DFT results

AuHg2Te2I (space group C2, No. 5)
functional: r²SCAN+rVV10
average volume per atom: 39.8 Å³/atom

Ta3Hf2YbGe3 (space group P4/nmm, No. 129)
functional: r²SCAN
average volume per atom: 19.1 Å³/atom

TaHgKTe4 (space group I222, No. 23)
functional: r²SCAN
average volume per atom: 39.5 Å³/atom

NiCuKSe2 (space group I-4m2, No. 119)
functional: r²SCAN
average volume per atom: 21.4 Å³/atom

Fe4Li5O8 (space group P1, No. 1)
functional: r²SCAN
average volume per atom: 10.5 Å³/atom

Os2KO6 (space group P4/mmm, No. 123)
functional: GGA-PBE
average volume per atom: 12.6 Å³/atom
experimental value: Os2KO6 (Fd-3m): volume 14.25 Å³/atom (diffraction)

Lu3BO6 (space group Cmc21, No. 36)
functional: r²SCAN+rVV10
average volume per atom: 11.3 Å³/atom

Nb4Ti (space group I4/m, No. 87)
functional: r²SCAN
average volume per atom: 17.9 Å³/atom